DFT results

Ba<sub>3</sub>Ho<sub>2</sub>P<sub>4</sub>S<sub>16</sub> (space group Pbcn, No. 60) by r2SCANh → average volume per atom 25.2 Å3/atom [measured: volume = 24.58 Å³/atom (293 K, diffraction)]